DFT results

Formula; Space group; System; Method; Remark; Result; observed
In3SbTe2; No. 139; -; PBEsol; -; "lattice constant a 4.322 Å; lattice constant c 18.30 Å; density 7.010 g/cm³; mean distance to the nearest neighbour 3.021 Å"; -
SrLiCu2; R-3m; -; r²SCAN+SOC; doubtful; density of states within about 0.2 eV of the Fermi level 0.339 states/eV per atom; -
Mg3N2; No. 194; -; PBEsol; -; bulk modulus 113 GPa; -
MgHg2Zn3S6; No. 8; -; SevenNet-0 (machine-learned potential); -; formation energy -0.7 eV per atom; -
SiP; R-3m; -1% biaxial strain in the (0001) plane; PBEsol on HSE06 bands + SOC; doubtful; "hole mobility at 300 K (mean over directions) 301.6 cm²/(V s); hole mobility at 300 K (in the strained plane, on average) 109.1 cm²/(V s); hole mobility at 300 K (normal to the strained plane) 686.7 cm²/(V s)"; -
RuCuIn; P4/nmm; -; LAK; doubtful: it includes the strain energy of another functional's geometry; formation energy 0.1 eV per atom; -
LaYCu2In6; Amm2; -; mBEEF; doubtful: it includes the strain energy of another functional's geometry; formation energy -0.4 eV per atom; -
HfZrAl; No. 6; -; r2SCAN; -; "density 7.949 g/cm³; mean distance to the nearest neighbour 2.974 Å; mean distance from Zr to its 12 nearest neighbours 3.097 Å; mean distance from Hf to its 12 nearest neighbours 3.120 Å"; -
GeSi3; P2/m; -; optB88-vdW; -; lowest optical phonon at the zone centre (negative if imaginary) 79.45 cm⁻¹; -
BaCdTiSe4; No. 125; -; PBEsol; -; "elastic constant C13 15.26 GPa; elastic constant C33 59.30 GPa; elastic constant C44 9.83 GPa; Poisson's ratio (Hill average) 0.299; longitudinal speed of sound in a polycrystal 3.057 km/s; transverse speed of sound in a polycrystal 1.637 km/s"; -
Sc2PtAg; No. 123; -; HSE06; doubtful; density of states within about 0.2 eV of the Fermi level 0.487 states/eV per atom; -
InBi3Sb4O12; No. 1; -; r²SCAN+D4; -; hole mass (harmonic mean over directions) 2.091 m_e; -
OsSbS; No. 14; -; HSE06; -; theoretical band gap 1.9 eV; band gap = 1.2 eV (thermal gap, from data above 700 K, resistivity vs temperature)
CuAg; Pmmn; on the lattice of AuAg; AM05; -; "density of states within about 0.2 eV of the Fermi level 0.300 states/eV per atom; mean Fermi velocity 10.24 10⁵ m/s"; -
PbZnSeTe; No. 9; -; AK13; -; hole mass (harmonic mean over directions) 0.489 m_e; -
Ti4Pt; No. 166; -; HSE06; -; volume 16 Å³ per atom; -
BP; No. 194; at 2 GPa; r2SCAN; -; "lattice constant a 3.050 Å; lattice constant c 5.061 Å; density 3.404 g/cm³; mean distance to the nearest neighbour 2.168 Å; mean distance from the B site to its 6 nearest neighbours 2.168 Å"; BP (sphalerite, F-43m) at ambient pressure: density = 2.97 g/cm³ (theoretical (X-ray) density)
Ga3AlPBi3; No. 25; -; PET-MAD-S 1.6 (machine-learned potential); -; bulk modulus 48 GPa; -
Ca2PbWO6; No. 12; -; HSEsol; -; theoretical band gap 2.5 eV; -
MgHgZn2Te4; No. 156; -3% equibiaxial strain in (0001), other strain components zero; HSE06; without LO-TO splitting; highest zone-center phonon frequency 296 cm⁻¹; -
cotunnite HfO2; No. 62; (001) biaxial strain, ε = +1.2%; GW (G₀W₀@r²SCAN); -; theoretical smallest direct gap 4.917 eV; unstrained HfO2 (monoclinic, P21/c): smallest direct gap = 5.61 eV (powder, 300 K, diffuse reflectance)
W2Co3Al; No. 65; -3.6% equibiaxial strain in (001), other strain components zero; r2SCAN; -; lowest optical phonon at the zone centre (negative if imaginary) 75.79 cm⁻¹; -
LaPdCu2; R3m; -; PBEsol; -; volume 19 Å³ per atom; -
KGeO6I; No. 149; -; PBEsol0; -; "theoretical smallest direct gap 5.822 eV; shear modulus (Hill average) 34.45 GPa; Young's modulus (Hill average) 88.16 GPa; elastic constant C11 216.5 GPa; elastic constant C12 95.81 GPa; elastic constant C13 19.91 GPa"; -
CaPt3Al2; No. 191; -; PBEsol; -; "density of states within about 0.4 eV of the Fermi level 0.300 states/eV per atom; shear modulus (Hill average) 80.82 GPa; Young's modulus (Hill average) 205.0 GPa; elastic constant C11 251.5 GPa; elastic constant C12 73.03 GPa; elastic constant C13 97.73 GPa"; -
KTaO3; No. 148; -; r2SCAN; without LO-TO splitting; highest zone-center phonon frequency 791 cm⁻¹; KTaO3 (phase not stated): highest zone-centre phonon = 829 cm⁻¹ (2 K, LO4 mode, normalized to zero stress, stress-induced Raman)
MgBeGe2As4; I-4; -; rVV10; -; volume 23 Å³ per atom; -
GeSe2O8; No. 12; -; LDA; -; formation energy -0.8 eV per atom; -
SnTiPtSe6; No. 146; -; r²SCAN+D3(BJ); -; volume 24 Å³ per atom; -
Si4C3Ge; P-43m; at 1.5 GPa; PET-OMAD-S (machine-learned potential); "metallic, and in good metals electrons carry most of the heat; the lattice part leaves out scattering by electrons, so may be too high"; "mean lattice thermal conductivity at 300 K 71.47 W/(m K); mean lattice thermal conductivity at 300 K with a single isotope of each element 86.18 W/(m K)"; -
SrAs2Se3S; No. 1; -; PBEsol; -; volume 27 Å³ per atom; -
AgNaCu2Se2; No. 164; -; WC; -; density of states within about 0.2 eV of the Fermi level 0.046 states/eV per atom; -